When NbMo4 (space group R-3m) is calculated with HSE06, the volume is 15.8 Å³/atom. When Ta2Ru2CN (space group Pm) is calculated with r²SCAN+SOC, the volume is 12.6 Å³/atom. When NbNi2Si2 (space group I4/mmm) is calculated with PET-OMat-S (machine-learned potential), the volume is 13.0 Å³/atom. When WMn2 (space group Fd-3m) is calculated with SevenNet-l3i5 (machine-learned potential), the volume is 12.4 Å³/atom. We ran PET-OMat-S (machine-learned potential) on NbPd2Cu (space group P4/mmm) and found that its volume is 15.3 Å³/atom. When monoclinic Ga2S3 (space group Cc) (-1% uniaxial strain along [010]) is calculated with r2SCAN, the volume is 21.8 Å³/atom. Experiment gives unstrained Ga2S3 (Cc) a volume of 21.34 Å³/atom (294 K, diffraction). When β-Sn (space group I41/amd) (+1.5% uniaxial strain along [100]) is calculated with r²SCAN+rVV10, the volume is 27.3 Å³/atom. As measured, unstrained Sn (I41/amd) has a volume of 27.05 Å³/atom (diffraction). When ordered Mg0.5Zn0.5O (space group P-4m2) (-2% biaxial strain parallel to (001)) is calculated with PET-OMat-S (machine-learned potential), the volume is 12.2 Å³/atom. We ran AM05 on LiCd2GaS4 (space group I-42m) and found that its volume is 22.6 Å³/atom. When CaZnO2 (space group Cmcm) is calculated with optB88-vdW, the volume is 12.6 Å³/atom. We ran r2SCAN on Zr3PtGa5 (space group P-62m) and found that its volume is 17.4 Å³/atom. When NaLi2TaO4 (space group C2/m) is calculated with r²SCAN+D3(BJ)-ATM, the volume is 10.4 Å³/atom.